* wittichenite BiCu3S3, at the r2SCAN geometry: r²SCAN0 calculated least direct gap 2.71 eV [experiment: BiCu3S3 (P212121): smallest direct gap = 1.18 eV (film, 80 K, optical absorption onset)]
* CaPtO3 [Cmcm]: r²SCAN+rVV10 elastic constant C33 344 GPa, elastic constant C44 75.5 GPa, elastic constant C66 99.5 GPa
* demicheleite-(Cl) (BiSCl) [Pnma], on the r2SCAN+rVV10 structure: G₀W₀@r²SCAN calculated least direct gap 2.96 eV [experiment: band gap = 1.89 eV (SbSI type)]
* D022 Ni3V: OFR2 volume 11 Å³ per atom [experiment: volume = 11.31 Å³/atom (diffraction)]
* Zn2P2S6 [C2/m]: r²SCAN+rVV10 cohesive energy 3.42 eV per atom
* B20 GaPd: MACE-MPA-0 (a learned potential that was trained on PBE), at its own relaxed structure and not DFT's volume 15 Å³ per atom [experiment: volume = 14.68 Å³/atom (295 K, diffraction)]
* rock-salt CZr [Fm-3m]: BEEF-vdW elastic constant C33 463 GPa, elastic constant C44 151 GPa, elastic constant C66 151 GPa [experiment: C44 = 160 GPa (roughly, at room temperature, from phonon dispersion curves)]
* Fe2Ge3 [P-4c2]: rev-vdW-DF2 net moment 0.0 μB per atom
* Rb2CuCl4 [Cmce]: LAK net moment 0.1 μB per atom
* Ba3Cs2O14P4 [P2_12_12_1]: r²SCAN cohesive energy 5.47 eV per atom
* rutile F2Mn, after r2SCAN+U structural relaxation: r²SCAN with its own U and V spin moment of Mn 4.28 μB [experiment: ordered moment = 5 μB (rutile, for Mn)]
* O7Ti4 [P-1]: r²SCAN+D4 lattice constant a 5.579 Å, lattice constant b 6.904 Å, lattice constant c 7.092 Å, cell angle α 64.19 degrees, cell angle β 71.15 degrees, cell angle γ 74.94 degrees [experiment: a = 5.593 Å (X-ray diffraction, on the paper's own axes)]
* C15 Ni2Sc: PBE energy of formation -0.5 eV per atom [experiment: formation enthalpy = -129 kJ/mol, or -0.446 eV per atom (give or take 0.024, by direct synthesis calorimetry)]
* ClOTi [Pmmn]: BLYP (remark: it relaxed far from the starting structure) lattice constant a 3.420 Å, lattice constant b 3.857 Å, lattice constant c 13.795 Å [experiment: a = 3.38 Å (single crystal, X-ray diffraction, on the paper's own axes)]
* Be [P63/mmc]: rVV10 bulk modulus 126 GPa [experiment: bulk modulus = 119 GPa (isothermal)]
* CaO5Te2 [P2_1/c]: PBEsol volume 17 Å³ per atom [experiment: volume = 16.87 Å³/atom (293 K, diffraction)]
* PbVO2(SeO3)F [Pbca]: HSE06, corrected for spin-orbit coupling calculated band gap 4.2 eV [experiment: PbVO2(SeO3)F (orthorhombic): band gap = 2.69 eV]
* BaMn2P2 [I4/mmm]: MS2 spin moment of Mn 3.51 μB [experiment: ordered moment = 4.2 μB (ThCr2Si2-type tetragonal, powder, for Mn, neutron diffraction)]
* Ti2GeC MAX phase [P63/mmc]: PBEsol volume 13 Å³ per atom
* C15 HfZn2: PBEsol energy of formation -0.2 eV per atom
* chalcopyrite As2SnZn, structure from r2SCAN with the rVV10 vdW correction: G₀W₀@r²SCAN, plus r²SCAN's shift by spin-orbit coupling calculated band gap 0.6 eV [experiment: band gap = 0.7 eV (polycrystal, thermal gap from Arrhenius slope of high-temperature conductivity)]
* CuHgO6Se2 [P2_1/c]: PBE0 volume 15 Å³ per atom [experiment: volume = 14.51 Å³/atom (293 K, diffraction)]
* B19 TiPd [Pmma]: r²SCAN energy of formation -0.6 eV per atom
* ferroelectric LiNbO3 [R3c]: PBEsol electronic permittivity 5.45 [experiment: electronic permittivity = 4.5 (single crystal, at 1060 nm, square of refractive index at 1.06 um)]
* cristobalite-type BO4P: AM05 lattice constant a 4.417 Å, lattice constant c 6.680 Å [experiment: a = 4.33 Å (powder, X-ray diffraction)]
* rock-salt SrSe [Fm-3m], on the r2SCAN+rVV10 structure: PBEsol (remark: on the structure from r²SCAN+rVV10, of the electrons alone, at long wavelengths) refractive index 2.31, birefringence 0.000 [experiment: refractive index = 2.22 (at 589 nm)]
* Cs2Hg6S7 [P4_2nm]: r²SCAN calculated band gap 0.9 eV [experiment: band gap = 1.63 eV (single crystal, direct, undoped)]
* S3TaTl [Pnma]: HSEsol calculated band gap 0.9 eV [experiment: optical gap = 0.78 eV (at an unstated temperature)]
* MnP-type NiSi [Pnma]: r²SCANh elastic constant C33 263 GPa, elastic constant C44 133 GPa, elastic constant C66 148 GPa
* delafossite CoPdO2 [R-3m]: rev-vdW-DF2 isotropic shear modulus 88.1 GPa, isotropic Young's modulus 233 GPa, isotropic Poisson's ratio 0.319, elastic constant C11 321 GPa, elastic constant C12 125 GPa, elastic constant C13 139 GPa
* δ-NTa [Fm-3m]: HSE06 energy of formation -0.9 eV per atom [experiment: NTa (phase not stated): formation enthalpy = -58.2 kcal/mol (298 K)]
* BFeO4Pb [Pnma]: revPBE+D3 (remark: D3 may have made this false) energy of formation -1.6 eV per atom